Computed values

HSE06 gives Li3BN2 (space group P42/mnm) a calculated lowest direct bandgap of 5.267 eV.
DD-r2SCANH gives cubic IrSrCsH6 (space group F-43m) (at the lattice parameters of CsBaIrH6) a calculated lowest direct bandgap of 5.622 eV.
PBEsol+D3(BJ) predicts that Cu2ZnSnS4 (space group I-4) has a calculated lowest direct bandgap of 0.291 eV.
LDA gives rhombohedral Hg4Mg3S5Se2 (space group R3m) (remark: doubtful: the gap is so narrow that the bands may be crossed or inverted) a calculated lowest direct bandgap of 0.098 eV.
r2SCAN0 gives tetragonal In3LiSb2Te2 (space group P-4m2) a calculated lowest direct bandgap of 1.753 eV.
HSE06 predicts that RbAuF6 (space group R-3) has a calculated lowest direct bandgap of 4.517 eV.
LDA predicts that rhombohedral HfSnO3 (space group R3m) has a calculated lowest direct bandgap of 2.662 eV.
rMGGAC gives orthorhombic SiO2 (space group Ibam) (-1.2% uniaxial deformation along [100]) a calculated lowest direct bandgap of 7.140 eV. Experimentally, unstrained SiO2 (P42/mnm) has an optical gap of 8.75 eV (single crystal, 290 K, optical absorption threshold).